First-principles data

r²SCAN run on IrSbTe (P213) finished: bulk modulus B_0 = 133 GPa
r²SCAN run on LiBeAsO4 (I-4) finished: bulk modulus B_0 = 73 GPa
r²SCAN run on high-temperature clinoenstatite (MgSiO3) (C2/c) finished: bulk modulus B_0 = 120 GPa [experiment: bulk modulus 106.4 GPa (high-pressure clinoenstatite, 300 K, isothermal, uncertainty 17 GPa)]
r2SCAN+rVV10 run on CaAl2As2 (R-3m) finished: bulk modulus B_0 = 65 GPa
r²SCAN run on C11b MoGe2 finished: bulk modulus B_0 = 177 GPa
r²SCAN run on FeIr3 (P-6m2) finished: bulk modulus B_0 = 304 GPa
r2SCAN+rVV10 run on GeAs2S6 (R3) finished: bulk modulus B_0 = 25 GPa
r²SCAN run on Fe2IrGa (F-43m) finished: bulk modulus B_0 = 198 GPa
r²SCAN run on In2TiO5 (Pnma) finished: bulk modulus B_0 = 183 GPa
r²SCAN run on Ba2ZnTeO6 (Fm-3m) finished: bulk modulus B_0 = 133 GPa [experiment: Ba2ZnTeO6 (12-layer polytype, R-3m): bulk modulus 108 GPa (powder, synchrotron X-ray diffraction in a diamond anvil cell with neon)]
r2SCAN+rVV10 run on Sb2TeBr (R-3m) finished: bulk modulus B_0 = 23 GPa
r²SCAN run on Fe3Co4Ge (P4/mmm) finished: bulk modulus B_0 = 201 GPa
r²SCAN run on famatinite (Cu3SbS4) finished: bulk modulus B_0 = 77 GPa
r²SCAN run on CrB-type NdGa, no spin finished: bulk modulus B_0 = 58 GPa
r²SCAN run on Y2CTe (R-3m) finished: bulk modulus B_0 = 91 GPa
r2SCAN+U run on ScV2O6 (Pnc2) finished: bulk modulus B_0 = 170 GPa